Simulation summary

SnSi<sub>2</sub>CO<sub>8</sub> in P-4m2 / LDA / electron effective mass m*: 0.77 m_e
Co<sub>2</sub>Ni<sub>2</sub>SiGe in P-6m2, at 8 GPa / r2SCAN / DOS near E<sub>F</sub> (about ±0.2 eV): 0.650 states/eV per atom
Ru9Rh in P-6m2, -2.4% biaxial strain in the (0001) plane / GFN1-xTB (tight binding) / volume: 14 Å3/atom
Ba<sub>2</sub>FeNbO<sub>6</sub> in P4/mmm / LDA+U (remark: not the ground state) / DOS near E<sub>F</sub> (about ±0.2 eV): 0.048 states/eV per atom / electron spin polarization in an energy window around E<sub>F</sub>: 40.46 % / maximum atom-resolved spin moment: 4.228 Bohr magnetons
BaSrHf2O6 in P4/mmm, +4.5% shear strain between [001] and [110] / LDA (remark: doubtful: the result may have an error that comes from the set-up or the analysis) / electron effective mass m*: 0.44 m_e
EuGe2-type CaSi<sub>2</sub> / PET-OMat-S (machine-learned potential) / ΔH<sub>f</sub>: -0.4 eV/atom; vs lab value: CaSi2 (6-layer polytype, R-3m): formation enthalpy -113.4 kJ/mol (powder, 298 K, Knudsen effusion mass spectrometry and microbalance)
Si<sub>2</sub>GeO<sub>6</sub> in C222, at 20 GPa / HSE06@PBE / calculated direct band gap: 5.276 eV
LaCo2As2 in I4/mmm / PBEsol / DOS near E<sub>F</sub> (about ±0.2 eV): 0.619 states/eV per atom / electron spin polarization in an energy window around E<sub>F</sub>: 2.71 % / maximum atom-resolved spin moment: 0.778 Bohr magnetons
cubic perovskite YAlO<sub>3</sub> / SevenNet-l3i5 (machine-learned potential) / volume: 10 Å3/atom; vs lab value: YAlO3 (P63/mmc): volume 12.34 Å³/atom (diffraction)
zinc-blende SiGe in F-43m, -1.6% biaxial strain in the (001) plane / GLLB-SC / calculated direct band gap: 2.347 eV
Pt<sub>2</sub>SSe<sub>3</sub> in Pm / optB88-vdW (remark: doubtful: it relaxed to a cell whose proportions differ from the given one's by over 8%) / DOS near E<sub>F</sub> (about ±0.4 eV): 0.172 states/eV per atom
C14 ZrMn<sub>2</sub> in P6<sub>3</sub>/mmc, no spin / PBEsol / DOS near E<sub>F</sub> (about ±0.4 eV): 1.396 states/eV per atom / energy difference ΔE with respect to the ferromagnetically initialised state: 2.59 meV per Mn atom